Calculated properties

Compound	Symmetry	System	experiment	Functional	Remark	Volume [A^3/atom]
10H-silicon carbide	No. 156	+1.2% uniaxial deformation along [1-100]	unstrained SiC (P3m1): volume = 10.34 Å³/atom (diffraction)	r2SCAN	-	10.4
vaterite calcium carbonate (Ama2 model)	-	at 2.5 GPa	CaCO3 (Ama2) at ambient pressure: volume = 12.51 Å³/atom (293 K, diffraction)	PBE	-	12.3
Bi2O6RuSc	No. 146	-	-	SevenNet-l3i5 (machine-learned potential)	-	13.4
L12 PdPt3	-	-	-	PBEsol	-	14.9
WSiC2	P63mc	-1.5% uniaxial strain along [11-20]	-	CHGNet 0.3.0 (machine-learned potential)	-	11.5
WCr3N4	P-6m2	-	-	PBEsol	doubtful	8.5
PtS2Se2Sn	No. 156	+2.4% uniaxial deformation along [1-100]	-	PBE+D3(BJ)	-	22.0
Mg2STe	No. 160	-	-	MACE-MPA-0 (machine-learned potential)	-	28.7
CdSeTeZn	No. 156	-	-	PBEsol	-	28.1
ZnSiN2	P-6m2	-	-	LDA	-	11.2
Ge2Si3O10	C2	+1% biaxial strain in the (001) plane	-	PBE	-	22.4
AsBBiIn	No. 160	-	-	PBE+D3(BJ)	-	24.8
As2CCa3V	No. 187	-	-	PBE	-	22.5
TiTaAl4	Imma	-	-	PBEsol	-	15.7
Mo2TaW	No. 225	-	-	rSCAN	-	16.1
CoFeNi4Pt2	No. 47	biaxial ε∥ = +0.8%, (001) plane	-	EAM (force field)	-	11.6